Computed values

BaSrHgP2 (Cmc21, #36); PBE0; computed direct band gap: 1.608 eV
Al2Hf2O7 (C2/m, #12); GW (G₀W₀@HSE06); computed direct band gap: 5.937 eV
Hf2SnS4Se2 (P3m1), +1.5% biaxial strain in the (0001) plane; r2SCANh; computed direct band gap: 2.262 eV; 50th-percentile optical transition energy: 5.784 eV
C5H10F6N2O4Se2 (P21/c), on the lattice of C5H10F6N2O4S2; DD-RSH-CAM; computed direct band gap: 8.546 eV
Sc5CuSe6S2 (R3m), +1% biaxial strain in the (0001) plane, other dimensions held; N12-SX; computed direct band gap: 1.911 eV
Bi3Se3O2 (I4/mmm, #139); r2SCAN+D3(BJ); computed direct band gap: 0.617 eV
As2Se3 (arsenic triselenide), atomically thin sheet, biaxially strained in plane by +2.4%; GLLB-SC; computed direct band gap: 1.275 eV
C18H15IF3NO (P1, #1); DD-RSH-CAM; computed direct band gap: 6.175 eV
HfZrMo4O16 (Pm, #6), biaxial ε∥ = +0.8%, (001) plane; HSE06; computed direct band gap: 4.843 eV
MgHg2Be2Te5 (I-4m2); HSE06; computed direct band gap: 1.603 eV
Na2ZnSnSe4 (I-42m, #121), pressure: 2 GPa; HSE06; computed direct band gap: 2.783 eV; harmonic average of the effective mass of holes over crystal directions: 0.581 mₑ
monoclinic strontium aluminate, biaxial ε∥ = -1.5%, (010) plane; revM11; computed direct band gap: 11.67 eV; 50th-percentile optical transition energy: 19.40 eV; vs lab value: unstrained SrAl2O4 (P21): optical gap 6.5 eV (onset of fundamental absorption in VUV spectra)